Calculated properties

We ran hybrid DFT (HSE06) on GeO14Sc4Si3 (#166) and found that its calculated smallest direct gap is 5.655 eV and its median energy of the optical transitions is 11.94 eV.
When SSeSn (#49) is calculated with r²SCAN+D3(BJ), the formation energy is -0.39 eV/atom.
When Lu5PSe4 (#139) is calculated with hybrid DFT (HSE06), the density of states within about 0.2 eV of the Fermi level is 0.309 states/eV per atom.
When ytterbium iron hydride (Yb2FeH6) (#225) is calculated with DFT (r2SCAN), the formation energy is -0.72 eV/atom.
We ran DFT (PBEsol) on potassium bismuth hafnium oxide (KBiHf2O6) (#38) and found that its calculated smallest direct gap is 3.909 eV.
When IKO6Pt (#149) is calculated with DFT (PBEsol) (remark: doubtful), the hole mass (harmonic mean over directions) is 6.083 m_e.
When VCo intermetallic (#221) (under uniaxial strain of +1.5% in the [111] direction) is calculated with DFT (r2SCAN), the net magnetic moment is 0.98 μB/atom.
When TaNi intermetallic (#221) (at the lattice parameters of TaCu) is calculated with optB88-vdW, the net magnetic moment is 0.00 μB/atom.
When In3GaP2As2 (Amm2) is calculated with r²SCAN+D4, the calculated smallest direct gap is 0.440 eV.
When IrCo5Pt2 intermetallic (#38) is calculated with DFT (r2SCAN), the formation energy is -0.10 eV/atom.
We ran AM05 on calcium indium strontium chloride (CaIn2SrCl6) (#146) and found that its mean electron effective mass is 0.88 m_e.
When C2H9N4Te4P (#9) (at a pressure of 2.5 GPa) is calculated with DFT (LDA), the mean electron effective mass is 1.40 m_e.
We ran optB88-vdW on B2Ba2CoO6 (#166) ((0001) plane strained biaxially by +2.4%) (remark: doubtful: the average over energy may be far from the value at the Fermi level itself, and can even change the other way) and found that its density of states within about 0.4 eV of the Fermi level is 0.333 states/eV per atom.
We ran hybrid DFT (HSE06) on Ag3PS4 (#121) ((001) plane strained biaxially by -3%) and found that its calculated band gap is 2.22 eV. In experiments on unstrained Ag3PS4 (Pmn21), the band gap is 2.43 eV (powder, diffuse reflectance).
When SiGe (I-4) is calculated with DFT (r2SCAN), the calculated band gap is 0.73 eV. In experiments on Si0.5Ge0.5 (alloy, amorphous), the optical gap is 1.43 eV (film, hydrogenated a-Si,Ge:H, about 50 at.% Ge, magnetron sputtered, Tauc plot).
We ran PBEsol+SOC on CCoIrMgRu (#47) and found that its density of states within about 0.2 eV of the Fermi level is 0.712 states/eV per atom.
We ran DFT (LDA) on C7H5N3O6 (#2) and found that its mean electron effective mass is 2.45 m_e.
We ran hybrid DFT (HSE06) on Na4AlGaF10 (C2/m) (+1.8% shear strain between [100] and [010]) and found that its onset of strong absorption (10 per μm) is 9.273 eV, its reflectance at 589 nm is 1.808 %, its refractive index at 589 nm is 1.311, its extinction coefficient at 589 nm is 0.000, its refractive index at 193 nm is 1.363 and its extinction coefficient at 193 nm is 0.000.
We ran SevenNet-0+D3(BJ) (machine-learned potential) on FLuO3Sr2 (#129) and found that its volume is 16.4 Å³/atom.
When cesium niobium chloride (CsNbCl6) (#216) is calculated with DFT (PBEsol) (remark: doubtful), the hole mass (harmonic mean over directions) is 2.202 m_e.
When CdYPd5AsP (P4mm) is calculated with MACE-MPA-0 (machine-learned potential), the elastic constant C44 is 35.04 GPa, the Poisson's ratio (Hill average) is 0.373, the longitudinal speed of sound in a polycrystal is 4.136 km/s, the transverse speed of sound in a polycrystal is 1.863 km/s and the elastic Debye temperature is 243.4 K.
When strontium copper oxide (Sr2Cu3O5) (#71) is calculated with DFT (PBEsol), the density of states within about 0.2 eV of the Fermi level is 0.498 states/eV per atom.
We ran hybrid DFT (HSE06) on silver copper indium sulfide (Ag2CuInS4) (#42) and found that its density of states within about 0.4 eV of the Fermi level is 0.498 states/eV per atom.
We ran DFT (r2SCAN) on HfTiNbSn intermetallic (#99) ((001) plane strained biaxially by +0.8%) and found that its volume is 19.7 Å³/atom.